Computed values

* orthorhombic CrWB8 (space group No. 31), 2 + 2 superlattice: PBEsol electronic density of states near the Fermi level (within about 0.4 eV) 0.120 states/eV per atom
* A15 Mo3Ga (space group Pm-3n): OFR2 (remark: doubtful: the k-mesh, or the interpolation on it, may be too coarse) electronic density of states near the Fermi level (within about 0.4 eV) 0.464 states/eV per atom
* hexagonal AuIn2 (space group No. 194): HSE06 electronic density of states near the Fermi level (within about 0.4 eV) 0.290 states/eV per atom
* monoclinic HfTiCSi (space group No. 6): mBEEF electronic density of states near the Fermi level (within about 0.4 eV) 0.377 states/eV per atom
* orthorhombic Zr2Al3 (space group No. 43): vdW-DF3-opt1 electronic density of states near the Fermi level (within about 0.4 eV) 0.603 states/eV per atom
* orthorhombic YZrCoNiAl (space group No. 25), 2 + 2 superlattice: TM electronic density of states near the Fermi level (within about 0.4 eV) 0.953 states/eV per atom
* rhombohedral Mg4RhNi2Ag (space group No. 166): v2-sregTM electronic density of states near the Fermi level (within about 0.4 eV) 0.451 states/eV per atom
* A15 V3Sn (space group No. 223): HSE06 electronic density of states near the Fermi level (within about 0.4 eV) 0.871 states/eV per atom
* hexagonal Cr3N (space group No. 182): r²SCAN electronic density of states near the Fermi level (within about 0.4 eV) 0.956 states/eV per atom
* PdTeSe (space group P-3m1), 4 + 4 superlattice: HSEsol electronic density of states near the Fermi level (within about 0.4 eV) 0.345 states/eV per atom
* orthorhombic VCrW6 (space group No. 47), 1 + 1 superlattice: OFR2 electronic density of states near the Fermi level (within about 0.4 eV) 0.479 states/eV per atom
* tetragonal Y2RuZnC (space group No. 123): r²SCAN electronic density of states near the Fermi level (within about 0.4 eV) 0.335 states/eV per atom
* orthorhombic TaTiSi4 (space group No. 22), 1 + 1 superlattice: SOGGA electronic density of states near the Fermi level (within about 0.4 eV) 0.278 states/eV per atom
* hcp copper: r²SCAN electronic density of states near the Fermi level (within about 0.4 eV) 0.294 states/eV per atom
* orthorhombic Ba2Au2GaSn (space group No. 26), 1 + 1 superlattice: HISS electronic density of states near the Fermi level (within about 0.4 eV) 0.461 states/eV per atom
* cubic Hf6PtPd (space group No. 200): r²SCAN electronic density of states near the Fermi level (within about 0.4 eV) 1.009 states/eV per atom
* tetragonal Fe2CoNi4W (space group No. 123), 1 + 1 superlattice: optB86b-vdW+SOC electronic density of states near the Fermi level (within about 0.4 eV) 0.957 states/eV per atom, maximum spin magnetic moment on a single atom 2.578 μ_B, magnitude of the largest atomic orbital magnetic moment 0.083 μ_B
* rutile copper difluoride (space group No. 136): v2-sregTM electronic density of states near the Fermi level (within about 0.4 eV) 0.330 states/eV per atom, spin polarization near EF -97.28 %, maximum spin magnetic moment on a single atom 0.777 μ_B; vs measured: CuF2 (P21/c): ordered moment 0.75 μB (for Cu, at 1.9 K, by neutron diffraction, on a powder)
* orthorhombic ordered BaGa3Si0.5Ge0.5 (space group No. 38), 1 + 1 superlattice: PBEsol (remark: doubtful) electronic density of states near the Fermi level (within about 0.4 eV) 0.271 states/eV per atom
* tetragonal NiPtAuZn (space group No. 123), 1 + 1 superlattice: rSCAN electronic density of states near the Fermi level (within about 0.4 eV) 0.686 states/eV per atom, spin polarization near EF -48.35 %, maximum spin magnetic moment on a single atom 0.567 μ_B
* trigonal Pt2Al3 (space group No. 164): r²SCAN electronic density of states near the Fermi level (within about 0.4 eV) 0.172 states/eV per atom
* hexagonal Cu6InSn (space group No. 187), 1 + 1 superlattice: r²SCAN electronic density of states near the Fermi level (within about 0.4 eV) 0.282 states/eV per atom
* cubic Nb3Te (space group No. 223): WC electronic density of states near the Fermi level (within about 0.4 eV) 0.535 states/eV per atom
* monoclinic ZrSnS2TeSe (space group No. 6), 2 + 2 superlattice: HSE06+D3(BJ) electronic density of states near the Fermi level (within about 0.4 eV) 0.135 states/eV per atom